DFT results

| Crystal | Symmetry | Case | Theory | Remark | Result | experiment |
|---|---|---|---|---|---|---|
| Rb2Ir2PtGe3 | P-42m | - | r²SCAN | - | magnetic moment 0.00 μB per atom | - |
| α-manganese arsenide | P6$_3$/mmc, #194 | - | r²SCAN | - | volume 17.3 Å³ per atom | MnAs (Pnma): volume = 16.73 Å³/atom (diffraction) |
| Os$_2$WNb$_5$ | P$\bar{4}$m2, #115 | - | r²SCAN | - | magnetic moment 0.00 μB per atom | - |
| Hf$_4$Sc$_2$RbB$_{10}$O$_2$ | P3m1, #156 | - | r²SCAN | - | density 8.27 g/cm³; energy above competing phases 99 meV/atom; cohesive energy 6.72 eV/atom; states at Fermi level 0.17 per eV per atom | - |
| Al$_2$LiNaTe$_4$ | I$\bar{4}$, #82 | - | r²SCAN | - | calculated band gap 2.92 eV | - |
| Ta$_2$Hf$_4$CsN$_9$(001) | P$\bar{1}$, #2 | - | r²SCAN | may be polar | surface energy 0.70 J/m² | - |
| CrAlO$_3$ | R32, #155 | - | a search for hops corrected in HSE06 (with a learned potential, which alone relaxed some or all structures) | - | migration barrier for interstitial Cu along the easiest path, by HSE06 2.59 eV | - |
| SbAs$_3$Se$_6$ | P2$_1$/m, #11 | - | r²SCAN+rVV10 | - | formation energy -0.15 eV per atom | - |
| Bi$_2$La | Cmce, #64 | - | r²SCAN+rVV10 | - | formation energy -0.88 eV per atom | - |
| Sc$_6$Cs$_2$Te$_9$(0001) | P$\bar{6}$2m, #189 | - | r²SCAN+rVV10 | - | surface energy 0.30 J/m² | - |
| NiSr$_2$O$_4$ | I4/mmm, #139 | neutral O vacancy defect (Vac$_{\mathrm{O}}$), O-rich | r²SCAN | - | formation energy 0.21 eV | - |
| TlSe-type InGaTe2 | I4/mcm | (110) surface | r²SCAN+rVV10 | - | surface energy 0.29 J/m² | - |